W (Ibam) by hybrid DFT (HSE06) -> theoretical bandgap energy 0.00 eV; vs lab value: W (Im-3m): band gap 0 eV (a metal, no gap)
Bi3AsSe6 (R3m), -1% biaxial strain in the (0001) plane by rVV10 (remark: doubtful: the gap is so narrow that the bands may be crossed or inverted) -> theoretical bandgap energy 0.13 eV
TiTe2 (P63mc), +1.5% biaxial strain in the (0001) plane by DFT (LDA) -> theoretical bandgap energy 0.00 eV; vs lab value: unstrained TiTe2 (P-3m1): band gap 0 eV (metallic, no gap)
BaScGeF (P4/nmm), +2% biaxial strain in the (110) plane by DD-r2SCANH -> theoretical bandgap energy 1.51 eV
Cd3Zn2Se2Te3 (R3m) by M06-SX -> theoretical bandgap energy 1.24 eV
Mg2FeH6 (Fm-3m), at 5 GPa by B3LYP -> theoretical bandgap energy 4.63 eV
hexagonal GaS by HSE06+D3 -> theoretical bandgap energy 2.55 eV; vs lab value: band gap 2.5 eV
MoZnInF6 (P312) by optB86b-vdW+U+SOC -> theoretical bandgap energy 1.50 eV
LaScS2 (R3m) by LDA (VWN) -> theoretical bandgap energy 0.00 eV
NaLuPo2 (R-3m), +2.4% uniaxial strain along [11-20] by DD-PBE0 -> theoretical bandgap energy 1.67 eV
zinc-blende BP (F-43m), -2% uniaxial strain along [110] by optPBE-vdW -> theoretical bandgap energy 1.20 eV; vs lab value: unstrained BP (F-43m): band gap 2.0 eV (300 K)
SrMnGe (P4/nmm), +2% uniaxial strain along [001], other dimensions held by DFT (PBEsol) -> theoretical bandgap energy 0.00 eV
Zr2TiAu (P4/mmm) by HISS -> theoretical bandgap energy 0.00 eV
Hg2Zn3Se4Te (R3m) by r2SCAN+D4+SOC -> theoretical bandgap energy 0.00 eV
TiPtSi (F-43m) by hybrid DFT (HSE06) -> theoretical bandgap energy 1.63 eV
NbW5 (P-1) by HISS+SOC -> theoretical bandgap energy 0.00 eV